DFT results

At the RPBE level, NaZnSn in P63/mmc shows a computed energy gap of 0.00 eV. According to r2SCANh, Ta3VO10 in Pm (at 10 GPa) has a computed energy gap of 2.65 eV. At the GW (G0W0 from PBEsol) level, CaHfO₂S in No. 123 shows a computed energy gap of 3.48 eV. At the revPBE level, MgPb in No. 51 ((001)-plane biaxial strain: -1.5%) shows a computed energy gap of 0.00 eV. According to DFT (PBEsol), Zr₂NiAuIn in No. 65 (under +2.4% shear between [001] and [010]) has a computed energy gap of 0.00 eV. At the HSE06@PBE level, strontium aluminum tantalate in No. 123 ((110)-plane biaxial strain: +1.5%) shows a computed energy gap of 3.00 eV. At the DFT (PBE) level, InAlAsSb in No. 25 ((001)-plane biaxial strain: +0.5%) (remark: doubtful: the gap is so narrow that the bands may be crossed or inverted) shows a computed energy gap of 0.10 eV. Experimentally, unstrained HfSiO4 (amorphous) has a band gap of 6.0 eV. According to HSE03, hafnium silicate in No. 5 (constrained to the TiSiO₄ lattice) has a computed energy gap of 6.10 eV. In the lab, Si0.5Ge0.5 (alloy, amorphous) shows an optical gap of 1.43 eV (film, hydrogenated a-Si,Ge:H, about 50 at.% Ge, magnetron sputtered, Tauc plot). At the DFT-LDA level, SiGe in No. 164 shows a computed energy gap of 0.29 eV. Experiment gives LiNbO3 (trigonal, R3c) a band gap of 4.2 eV (single crystal). According to r2SCAN meta-GGA, LiNbO3 in C2/m has a computed energy gap of 4.08 eV. At the AM05 level, Zr₂CN in No. 123 shows a computed energy gap of 0.00 eV. At the HSE06@PBE level, Rb5AgTe3 in P-62m shows a computed energy gap of 1.77 eV. At the revPBE level, Ti₂NbHfSi₄ in No. 47 shows a computed energy gap of 0.00 eV. According to r2SCAN meta-GGA, HZO in No. 115 (+3% (100) biaxial strain, out-of-plane dimension fixed) has a computed energy gap of 4.75 eV. According to r2SCAN meta-GGA, Ni₃Au₃Sn₂ in No. 166 ((112̄0)-plane biaxial strain: +1.5%) has a computed energy gap of 0.00 eV. According to HSE06@PBE, InAl₇N₈ in No. 156 (constrained to the GaAl₇N₈ lattice) has a computed energy gap of 2.73 eV. According to DFT-LDA, IrPdSi₂ in No. 26 has a computed energy gap of 0.00 eV. At the DFT (PBEsol) level, YSc₆InN₈ in No. 12 (pressurized to 9 GPa) shows a computed energy gap of 0.23 eV. At the DFT-LDA level, Pb₄SSeTe₂ in No. 12 (uniaxially strained by -1.5% along [100]) shows a computed energy gap of 0.27 eV. According to DFT-LDA, FeCoB in Ima2 (+1.5% biaxial strain in the (001) plane) has a computed energy gap of 0.00 eV. At the DFT (PBE) level, RuNiGe₂ in No. 123 ((001)-plane biaxial strain: -1.5%) shows a computed energy gap of 0.00 eV. In the lab, ZnSnAs2 (I-42d) shows a band gap of 0.7 eV (polycrystal, thermal gap from Arrhenius slope of high-temperature conductivity). According to r2SCAN meta-GGA, chalcopyrite ZnSnAs2 in I-42d has a computed energy gap of 0.33 eV. Measurements on unstrained TiSi (Pnma) find a band gap of 0 eV (metallic, no gap). According to DFT-LDA, FeB-type TiSi in Pnma (-2.25% biaxial strain in the (001) plane) has a computed energy gap of 0.00 eV. At the LDA (VWN) level, NbSSe in No. 187 shows a computed energy gap of 0.00 eV.